DFT results

With r2SCAN+D3(BJ)-ATM, we obtain for the neutral O vacancy (site 5 of 9) in La2Y3LuO9 in P3m1 (45-atom supercell, referenced to the pure elements) (remark: doubtful: it includes the strain energy of another functional's geometry) a formation energy E_f of 7.04 eV.

With MS-PBEl, we obtain for As substituting for Se in ScAuSnS2Se in Cmcm (1 in 6) (remark: doubtful) a net magnetic moment of the simulation cell (spin only) of 0.246 μB and a maximum local spin moment of 0.039 μB.

Calculations on C replacing S in orthorhombic silicon disulfide (1 in every 24 substituted) with rVV10 yield a net magnetic moment of the simulation cell (spin only) of 2 μB and a maximum local spin moment of 0.920 μB.

With LC-ωPBE, we obtain for P replacing N (site 2 of 2) in Ti4InN3 in P63/mmc (4.17% P-doped) (remark: doubtful) a theoretical maximum gap around the Fermi energy of 3.008 eV and a theoretical energy gap between occupied and unoccupied states of 3.008 eV.

Calculations on the (010) surface of CoNiAs in Pnma (3.5 Å film) with v2-sregTM yield a DOS within ~0.2 eV of E_F of 0.894 states/eV per atom, a spin polarization near the Fermi level of -20.34 % and a maximum local spin moment of 1.455 μB.

With LDA, we obtain for the Mg6In8Ga(0001) surface in R-3 (t_film = 12.2 Å) (remark: doubtful: it includes the strain energy of another functional's geometry) a γ_surf of 0.53 J/m^2.

Calculations on P substituting for Sb in CoZnSb in F-43m (1 in 8) with rMS-RPBEl (remark: doubtful: it includes the strain energy of another functional's geometry) yield a substitutional energy of 0.08 eV.

With PBEsol, we obtain for the neutral In vacancy in Ca3Pd2In3Ge in P31m (27-atom host supercell) a DOS within ~0.4 eV of E_F of 0.445 states/eV per atom.

Calculations on Sb2S3 (antimony sulfide) in P-1 with DD-r2SCANH yield a theoretical maximum gap around the Fermi energy of 2.928 eV and a theoretical energy gap between occupied and unoccupied states of 2.928 eV. In the lab, Sb2S3 (Pnma) shows a band gap of 1.7 eV (0 K).

With r²SCAN, we obtain for the (001) surface of ZrPtPd2 in Cmcm (9.2 Å film) a γ_surf of 1.68 J/m^2.

With PBEsol, we obtain for the TiAgIn(100) surface in C2/m (t_film = 14.3 Å) a magnetization M of 0.19 μB/atom.

Calculations on the Ba2TmCu3O6(101) surface in P4/mmm (t_film = 7.3 Å) with PBEsol yield a DOS within ~0.2 eV of E_F of 0.715 states/eV per atom, a spin polarization near the Fermi level of -80.55 % and a maximum local spin moment of 1.706 μB.

With HSE06, we obtain for the BaZn2Al(11-20) surface in R-3m (t_film = 6.6 Å) a theoretical VBM–CBM gap of 0.00 eV.

With GW (G0W0 from r2SCAN), we obtain for zircon-type scandium vanadate in I41/amd a theoretical maximum gap around the Fermi energy of 4.707 eV and a theoretical energy gap between occupied and unoccupied states of 4.707 eV. Experimentally, it has an optical gap of 3.49 eV (77 K, lowest band of the luminescence excitation spectrum).

With HSE06+D3(BJ), we obtain for N replacing S in Ga2SeS in R-3m (1 in every 8 substituted) a theoretical maximum gap around the Fermi energy of 1.361 eV and a theoretical energy gap between occupied and unoccupied states of 0.000 eV.

Calculations on Te replacing Se (site 3 of 3) in Mg4Zn4S5Se3 in P3m1 (1 in every 9 substituted) with r²SCAN yield an a-axis length of 3.989 Å, a c lattice constant of 26.20 Å, an average distance from the dopant site to its 4 nearest neighbors of 2.694 Å and a volume change per atom of 1.115 %.

Calculations on the YScCr2O8(100) surface in I-4m2 (t_film = 3.5 Å) with PBEsol yield a theoretical VBM–CBM gap of 0.00 eV.

Calculations on AlInGa2O6 in P31 with PBEsol yield a ΔH_f of -2.04 eV/atom.

Calculations on NiPdAl2Pb2 in P-4m2 with PET-OMat-S (machine-learned potential) yield a volume per atom of 20.3 Å3/atom.

Calculations on the Y4CTe2(001) surface in C2/m (t_film = 7.3 Å) with HSE06 yield a theoretical VBM–CBM gap of 0.00 eV.

With PBEsol+DMFT, we obtain for MnSiGe in Fmm2 a theoretical VBM–CBM gap of 0.00 eV.

With PBEsol, we obtain for Al substituting for Ga in Sc3GaO in P63/mmc (1 in 6) a substitutional energy of 0.39 eV.

With r²SCAN, we obtain for Ba4Sr2Ca3 in C2/m a volume per atom of 55.5 Å3/atom.

With r2SCAN+rVV10, we obtain for the neutral Na vacancy (site 2 of 2) in Na2ZnO2 in P21/c (40-atom supercell, referenced to the pure elements) a formation energy E_f of 3.26 eV.